Computed values

compound; symmetry; theory; result; measured
KScCl3; P63/mmc; HSEsol; "maximum local magnetic moment 0.35 μB; μ0M 0.00 T"; -
Pd3 Rb8 Sb8; C2/m; DFT (PBEsol); atomic volume 36 A^3/atom; -
Cs2 F6 Ir1 Na1; P3̄m1; HSE06 hybrid DFT; calculated direct gap Eg^dir 4.80 eV; -
BaAg2GeS4; I-42m; r2SCAN meta-GGA; atomic volume 24 A^3/atom; volume 23.36 Å³/atom (diffraction)
La6GaBr7; Fm-3m; r2SCAN+U; "ρ_calc 5.17 g cm⁻³; D(EF) 0.469 per eV per atom"; -
La1 Sb3 Se6; Pmc2₁; r2SCAN+D4; magnetic moment per atom 0.0 μB per atom; -
Na2 O1; Pnma; HSE06 hybrid DFT; calculated electronic band gap 2.5 eV; -
As1 Ba1 Cs1; P4/nmm; r2SCAN meta-GGA; atomic volume 46 A^3/atom; -
Y2Pd6Ge; Fm-3m; a learned potential, on a structure that the potential relaxed and DFT didn't; "MLIP-relaxed volume (no DFT relaxation) 17.68 A^3/atom; formation energy from a machine-learning potential on its own relaxed structure without DFT relaxation -0.843 eV/atom; energy relative to competing phases from a machine-learning potential, on a geometry optimized with the potential but not with DFT 69 meV/atom"; -
Li5CuTe3; P3m1; DD-r2SCANH with spin-orbit coupling; calculated electronic band gap 2.9 eV; -
MnFeCo4P2; P4/nmm; r2SCAN meta-GGA; magnetic moment per atom 1.6 μB per atom; -
C1 Co1 O5 Sr2; Ima2; r2SCAN meta-GGA; "maximum local magnetic moment 2.38 μB; μ0M 0.00 T; energetic preference for ferromagnetism over the lowest-lying alternative ordering -109 meV per magnetic atom"; -